First-principles data

* Rb2Na2SeS in P4mm: r2SCAN+rVV10 shifted to the HSE06 gap photon energy at which the direct absorption coefficient reaches 1 μm⁻¹ 3.26 eV, calculated energy difference ΔE (absorption onset minus band gap) 0.09 eV, photon energy at which the direct absorption coefficient reaches 10 μm⁻¹ 4.23 eV, α$_{direct}$ at λ = 589 nm 0.00 per μm, maximum theoretical PV efficiency for a 0.5-micrometer-thick absorber (direct absorption only) 2.4 %
* Sr3Mn2O8 in R-3m: r2SCAN+U E$_{form}$ -2.44 eV per atom
* tetragonal Cu$_4$Au$_4$Al$_3$ in I4/mmm: r2SCAN volume-specific absorption cross-section σ$_{abs}$/V of a small sphere in H₂O (400–700 nm) 19 μm²/μm³, volume-specific absorption cross-section σ$_{abs}$/V of a small sphere in H₂O (700–1350 nm) 2.7 μm²/μm³
* rhombohedral LaRh$_3$ in R$\bar{3}$m: r2SCAN volume 18.1 Å^3/atom; vs experiment: volume 18.06 Å³/atom (diffraction)